formula  space group  theory  calculated electronic band gap [eV]  observed
TlGa3P4  P-43m  r²SCAN+rVV10  1.26  -
CsMnIO6  P312  r²SCAN  2.45  -
Ni5V2O8F4  C2/m  HSE  3.90  -
Rb2BaS2  P-3m1  HSE  3.30  -
Heusler Ba2HgPb  -  HSE  0.00  -
Na5AgBi2  Pmmn  HSE  0.00  -
CsK3F4  I4132  HSE  7.66  -
Li2ZnCr2O8  P-4  GGA-PBE  2.36  -
Li2Mn2Hg13O3  C2/m  r²SCAN  0.00  -
AgTeO3  P21/m  HSE  2.79  -
Ra2AuSb  Fm-3m  HSE  1.11  -
Cs3ZnF5  P-43m  HSE  6.18  -
Li3LuAu2Ge2  P-4m2  r²SCAN  0.00  -
CsCd3ScTe5  R3m  r²SCAN  1.31  -
NaFeO3  Pmc21  HSE  2.65  -
MgTa2S6  C2/m  HSE  0.53  -
CuB2PS6  C2  HSEsol  2.53  -
AsCl7  P21/m  r²SCAN+rVV10  1.68  -
TiV2GeB4  P-6m2  r²SCAN  0.00  -
TlHf2TaO8  P1  HSE  4.22  -
Na2SO3 (sodium sulfite)  P-3  HSE  6.46  -
AgInS2 (silver indium sulfide)  R-3m  HSE  0.92  AgInS2 (chalcopyrite, I-42d): band gap 1.9 eV
ZrTaN3  Pnma  DD-r²SCANH with spin-orbit coupling  1.90  -
LiClO4 (lithium perchlorate)  F-43m  HSE  7.82  -
YAc3Te6  R-3c  HSE  1.64  -
CsAsF6 (cesium hexafluoroarsenate)  P3m1  PBE0  9.22  -
BiSeI  Pnma  HSE06+D3  2.14  band gap 1.29 eV (powder, diffuse reflectance)
BeSiO3  Ibam  DD-RSH-CAM  10.34  -
W3TeI4  P-1  r²SCAN+D4  1.34  -
YNbO4 (yttrium niobate)  P2/c  GGA-PBEsol  3.39  YNbO4 (C2/c): optical gap 4.4 eV (at an unstated temperature, from Tauc plots of transmittance, on a single crystal)
PbHgF8  P-1  r²SCAN  0.24  -
K2GeBr6  Fm-3m  DD-r²SCANH with spin-orbit coupling  2.42  -